Computed values

beta-Ga$_2$O$_3$ (C2/m), (100)-oriented surface, film 17.7 angstroms in thickness | LDA | ionisation energy: 7.31 eV
cubic SbNa3 (Fm-3m), (110) surface, 8.0 Å film | PET-OMAD-S (machine-learned potential) | surface energy per unit area: 0.42 J/m²
CdZn$_3$Se$_4$ (P$\bar{4}$3m) | PBE | polycrystalline longitudinal elastic wave velocity v$_l$: 4.000 km s⁻¹ | transverse acoustic velocity v$_T$ in polycrystalline form: 2.077 km s⁻¹ | Θ$_D$ (elastic): 236.4 K
ZrCs$_2$F$_6$ (P$\bar{3}$m1) | PBEsol | volume per atom: 19.3 Å³/atom; vs expt.: volume = 19.81 Å³/atom (diffraction)
SnSiC$_2$ (P3m1) | HSE06@PBE | theoretical maximum gap around the Fermi energy: 1.552 eV | theoretical gap between the highest occupied and lowest unoccupied levels: 1.552 eV
RhSi (P2$_1$/c), (010)-oriented surface, film 6.9 angstroms in thickness | PBE | density of states N(E) averaged over approximately E$_F$ ± 0.2 eV: 0.336 states/eV per atom
Mg4Si3GeN8 (P1) | LDA | m$_h$* (harmonic average over directions): 1.536 mₑ | mixing energy relative to MgGeN$_2$ and MgSiN$_2$ in the Pna21 structure: 3.250 meV atom⁻¹
wurtzite InP (P63mc), (11-20) surface, 6.3 Å film | PBE | ionisation energy: 5.49 eV; vs expt.: InP (phase not stated): ionisation energy = 5.69 eV (photothreshold)
TbVO4 (I41/amd) | PBEsol | volume per atom: 13.3 Å³/atom; vs expt.: volume = 13.44 Å³/atom (diffraction)
Co$_2$PBr (P$\bar{6}$m2) | PW91 (remark: doubtful: it includes the strain energy of another functional's geometry) | E$_f$: -0.17 eV atom⁻¹
TiHf$_4$N$_5$ (I4/mmm) | RPBE | density of states N(E) averaged over approximately E$_F$ ± 0.2 eV: 0.348 states/eV per atom
AlGa$_2$As$_3$ (P3m1), (11$\bar{2}$0)-oriented surface, film 8.1 angstroms in thickness | SCAN | ionisation energy: 5.35 eV
TiHfO$_4$ (P2$_1$), (001)-oriented surface, film 5.0 angstroms in thickness | PBEsol | average nearest-neighbor distance: 1.938 angstrom | slab thickness between the outermost nuclei: 4.372 angstrom | minimum atomic pair distance r$_{min}$: 1.890 angstrom
Zr$_2$As$_3$Se (P4mm), Br replacing Se (BrSe), 1 of 4 replaced | PBE | density of states N(E) averaged over approximately E$_F$ ± 0.4 eV: 0.281 states/eV per atom
HfZr3O8 (Pmm2), neutral Li interstitial, 24-atom cell | PBE | net spin magnetisation per cell: 1 Bohr magnetons | largest atomic spin magnetic moment: 0.370 Bohr magnetons
PtVTi$_2$ (Fm$\bar{3}$m), Zn replacing Pt (Zn$_\text{Pt}$), 1 of 8 replaced | PET-OMat-S (machine-learned potential) | substitution energy E$_{sub}$: 1.98 eV
TiW (Cmmm), (010) surface, 11.3 Å film | PBE | density of states N(E) averaged over approximately E$_F$ ± 0.2 eV: 1.372 states/eV per atom
Hf$_2$SnZrSi$_4$O$_{16}$ (Immm), neutral vacancy on the Si sublattice (VSi) (site 2 of 2), 24-atom supercell | r2SCAN+rVV10 | net spin magnetisation per cell: 4 Bohr magnetons | largest atomic spin magnetic moment: 1.002 Bohr magnetons
Cr$_2$HfZr$_3$N$_6$ (P$\bar{6}$2m) | TPSS | density of states N(E) averaged over approximately E$_F$ ± 0.4 eV: 0.519 states/eV per atom | spin polarization around the Fermi energy: 24.83 % | largest atomic spin magnetic moment: 1.591 Bohr magnetons
Ga4Al3InP8 (Pm) | GFN1-xTB (tight binding) | volume per atom: 22.4 Å³/atom
NiCoSi$_4$ (R$\bar{3}$m), (11$\bar{2}$0)-oriented surface, film 7.6 angstroms in thickness | LDA | surface energy per unit area: 1.89 J/m²
Bi$_3$SbSe$_2$Te$_4$, neutral vacancy on the Te sublattice (VTe) (next to 1 Bi and 2 Sb) in a sheet, 20-atom supercell | HSE06@PBE | theoretical maximum gap around the Fermi energy: 0.653 eV | theoretical gap between the highest occupied and lowest unoccupied levels: 0.545 eV
Al$_2$Ta$_3$Ti$_3$C$_4$ (P3m1) | MACE-MPA-0 (machine-learned potential) | G$_H$: 135.0 GPa | E$_{Hill}$: 333.1 GPa | elastic stiffness constant C$_{11}$: 396.9 GPa | elastic stiffness constant C$_{12}$: 122.1 GPa | elastic stiffness constant C$_{13}$: 122.3 GPa | elastic stiffness constant C$_{33}$: 350.3 GPa
orthorhombic NiGe (Pnma), (010)-oriented surface, film 6.9 angstroms in thickness | WC (remark: doubtful: it includes the strain energy of another functional's geometry) | surface energy per unit area: 1.82 J/m²
hexagonal diamond Sn (P6$_3$/mmc), (0001)-oriented surface, H-terminated 11.3 Å slab | SevenNet-l3i5 (machine-learned potential) | E$_{surf}$ with the bulk solid and H$_2$ molecules as reference states: 0.653 J/m²
ZnTe (F-43m) | PBEsol | cell length a: 6.068 angstrom | calculated density: 5.737 g/cc | average nearest-neighbor distance: 2.628 angstrom | mean nearest-neighbour (NN) distance of tellurium for a coordination number of 4: 2.628 angstrom; vs expt.: a = 6.101 Å (zincblende, 298 K), density = 5.636 g/cm³ (300 K)
Cu$_2$AuAsSe$_2$S$_2$ (Cmm2) | PET-OMat-S (machine-learned potential) | G$_H$: 11.48 GPa | E$_{Hill}$: 32.45 GPa | maximum phonon frequency at Γ (simulation cell): 276.6 1/cm | mixing energy relative to AuCu$_2$AsS$_4$ and AuCu$_2$AsSe$_4$ in the P$\bar{4}$2m structure: 5.789 meV atom⁻¹
Fe3Co2Al (P4/mmm) | r²SCAN | magnetic moment: 1.88 μ_B/atom
BiSbTeSe$_2$ (R3m) | PET-OMat-S+D3(BJ) (machine-learned potential) | volume per atom: 29.1 Å³/atom
Al, thin (0001)-oriented layer, about 12 Å thick, with germanium in place of the outermost aluminum | PBE | WF: 4.17 eV
ScGeSbTe$_4$ (R3m), neutral Sc on the Sb site (ScSb), 28-atom supercell, referenced to the pure elements | PET-MAD-S 1.6 (machine-learned potential) (remark: doubtful: it includes the strain energy of another functional's geometry) | formation energy: -3.14 eV
ZrHf$_2$S$_4$Se$_2$ (C2/m) | r2SCAN+D3(BJ) | cell length a: 13.55 angstrom | b lattice parameter: 3.680 angstrom | cell length c: 8.745 angstrom | calculated density: 5.799 g/cc | average nearest-neighbor distance: 2.563 angstrom | conventional unit cell angle β: 105.3 °